DFT results

According to PET-OMat-S (machine-learned potential), In3GaAsSb3 (Cm) (+1.5% uniaxial strain along [100], other dimensions held) has an energy relative to the unstrained cell of 1.739 meV/atom and a uniaxial stress, positive in tension of 1.114 GPa. According to DFT (LDA), AlTi₃HfN₃ (P3̄m1) (+1% uniaxial strain along [0001]) has a mean transverse strain of -0.222 %. At the DFT (PBEsol) level, a sheet of CdGeI₆ shows an ionization energy of 6.06 eV. At the optB88-vdW level, NaAs (P4/mmm) shows a lowest optical phonon at the zone centre (negative if imaginary) of 142.9 cm⁻¹. At the DFT (PBE) level, NiMn₃F₈ (P4̄2m) shows a net magnetic moment of 0.25 μB/atom. According to DFT (PBE), CdY₂S₄ (Fd3̄m) (at 1.5 GPa) has a theoretical smallest direct gap of 1.024 eV. According to EAM (force field), Co3Cu (Cmmm) has a volume of 11.3 Å³/atom. In experiments on unstrained NiCrAs (P-62m), the saturation moment per atom is 0.3713 μB (powder, 4.2 K, SQUID magnetometry). According to DFT (r2SCAN), NiCrAs (P6̄2m) (+4.5% shear strain between [11-20] and [1-100]) has a net magnetic moment of 1.04 μB/atom. According to MACE-MPA-0 (machine-learned potential), Ga₇N₃As₃Sb (R3m) has a shear modulus (Hill average) of 23.46 GPa, a Young's modulus (Hill average) of 63.09 GPa, an elastic constant C11 of 89.70 GPa, an elastic constant C12 of 44.96 GPa, an elastic constant C13 of 57.14 GPa and an elastic constant C33 of 125.4 GPa. According to DFT (PBE), AlNi₂Ti₂P (R3m) has a mean electron effective mass of 0.88 m_e. According to DFT (PBEsol), Ca2InSbO6 (P4/mmm) (remark: doubtful: the gap is so narrow that the bands may be inverted) has a hole mass (harmonic mean over directions) of 0.614 m_e. According to DFT (PBE), Fe2CoB (I-4) has a volume of 9.6 Å³/atom. At the DFT (PBE) level, MoFe₂ (P6₃/mmc) (remark: doubtful) shows a volume of 12.2 Å³/atom. According to DFT (LDA), Zr₃HfSe₈ (P4̄m2) (at 0.5 GPa) has a lattice constant a of 4.541 Å, a lattice constant c of 13.10 Å, a density of 6.663 g/cm³, a mean distance to the nearest neighbour of 2.645 Å, a shortest distance from Hf to its first shell of neighbours of 2.637 Å and a longest distance from Hf to its first shell of neighbours of 2.967 Å. At the r²SCAN+D3(BJ) level, TiZrCl₈ (P2) (+0.5% biaxial strain in the (001) plane) (remark: doubtful) shows a hole mass (harmonic mean over directions) of 1.908 m_e. At the DFT (PBE) level, LaOBiS2 (P4/nmm) shows a hole mass (harmonic mean over directions) of 1.547 m_e. In experiments on unstrained Zn3InGaO6 (R-3m), the electron mass is 0.2 m_e (Seebeck coefficient against carrier density). According to PW91, Zn3InGaO6 (R3m) (+3% uniaxial strain along [0001]) has a mean electron effective mass of 0.16 m_e. At the RPBE level, SnBi (Fm3̄m) (+2% uniaxial strain along [110], other dimensions held) (remark: doubtful: the k-mesh, or the interpolation on it, may be too coarse) shows a density of states within about 0.2 eV of the Fermi level of 0.664 states/eV per atom and a mean Fermi velocity of 12.08 10⁵ m/s. According to DFT (PBEsol), ZnCd₃Se₄ (P3m1) (+4.5% uniaxial strain along [11-20], other dimensions held) (remark: doubtful) has an energy relative to the unstrained cell of 11.57 meV/atom. At the DFT (PBEsol) level, Fe₂SeS (Pmc2₁) shows a formation energy of -0.31 eV/atom. At the DFT (r2SCAN) level, SnGeSi (Imm2) (+1.6% biaxial strain in the (100) plane, other dimensions held) shows a density of states within about 0.2 eV of the Fermi level of 0.057 states/eV per atom, an energy relative to the unstrained cell of 6.092 meV/atom and a mean in-plane stress, positive in tension of 2.406 GPa. At the PET-OMat-S (machine-learned potential) level, WTaCSi (R3m) shows a lowest optical phonon at the zone centre (negative if imaginary) of 127.4 cm⁻¹. According to HSE06@PBE, GeSi₅N₈ (Pm) (-1.2% biaxial strain in the (001) plane) has a theoretical band gap of 5.57 eV. According to DFT (PBE), CrMoN2 (P3m1) (remark: doubtful) has a formation energy of -0.44 eV/atom.